Calculated properties

[r²SCAN+rVV10] CaCl2·2H2O in Pbcn: energy above hull = 18 meV/atom, cohesive energy = 3.87 eV/atom, density = 1.93 g/cm³ [experimental value: density = 1.85 g/cm³ (298 K)]
[HSE06 with spin–orbit coupling] β-CuI in P63mc, negative charge carriers (e⁻): Seebeck coefficient at 600 K (doping 1e+18 per cm³) = -375 μV/K, Seebeck coefficient at 600 K (doping 1e+19 per cm³) = -188 μV/K, Seebeck coefficient at 600 K (doping 1e+20 per cm³) = -59 μV/K
[r2SCAN] Pb5Zr3Ti2O15 (lead zirconium titanium oxide) in R3m: refractive indices for light polarised (across c) = 2.468, refractive indices for light polarised (along c) = 2.368 [experimental value: PbZr0.6Ti0.4O3 (alloy, R3m): refractive index = 2.45 (film, at 800 nm, ellipsometry)]
[r2SCAN] Bi3InO6 in R-3: vibrational free energy (50 K) = 46 meV/atom, vibrational free energy (100 K) = 42 meV/atom, vibrational free energy (200 K) = 26 meV/atom, vibrational free energy (298 K) = 1 meV/atom, vibrational free energy (600 K) = -117 meV/atom, vibrational free energy (1000 K) = -330 meV/atom
[r²SCAN+U] Cs2KMnF6 in I4/mmm: rms displacement at 298 K (Cs, c) = 0.134 Å, rms displacement at 298 K (Cs, perpendicular to c) = 0.134 Å, rms displacement at 298 K (K, c) = 0.111 Å, rms displacement at 298 K (K, perpendicular to c) = 0.112 Å, rms displacement at 298 K (Mn, c) = 0.097 Å, rms displacement at 298 K (Mn, perpendicular to c) = 0.094 Å
[r2SCAN] AlCr3VS8 (aluminum chromium vanadium sulfide) in R3m, temperature: 300 K: cubic forces at classical thermal displacements percent of harmonic = 17, four phonon percent of heat carrying phonons scattering = 3, tunnelling percent of conductivity = 2
[r2SCAN] Tb2O2S in P-3m1, temperature: 300 K: lattice thermal conductivity = 16 W/(m K), isotopically pure lattice thermal conductivity = 16 W/(m K), lattice thermal conductivity in 100 nm grains = 8.8 W/(m K), lattice thermal diffusivity = 7.5 mm²/s, isochoric heat capacity = 2.11 MJ/(m³ K), heat capacity weighted anharmonic linewidth percent of frequency = 1.1
[r2SCAN] β-B2O3 in Cmc21, at 300 K: cubic forces at classical thermal displacements percent of harmonic = 10, four phonon percent of heat carrying phonons scattering = 2, tunnelling percent of conductivity = 0.00
[r2SCAN] SrAgSbS3 in P21/m (remark: has imaginary modes; without LO-TO splitting): highest zone-center phonon = 277 cm-1
[r2SCAN] DyAl3 intermetallic in R-3m: rms displacement along one axis at 0 K (Dy) = 0.031 Å, rms displacement along one axis at 0 K (Al) = 0.053 Å
[r2SCAN] YIn(PO4)2 in I-4m2: elastic constant (C11) = 263 GPa, elastic constant (C12) = 33.3 GPa, elastic constant (C13) = 114 GPa, elastic constant (C33) = 391 GPa, elastic constant (C44) = 74.8 GPa, elastic constant (C66) = 20.4 GPa
[r2SCAN] BaZr2F10 in C2/c: highest phonon frequency = 638 cm-1, highest longitudinal phonon frequency at gamma = 638 cm-1, mean phonon frequency = 267 cm-1, Debye temperature of the mean phonon frequency = 513 K, widest phonon gap = 16 cm-1, zero point energy = 49.7 meV/atom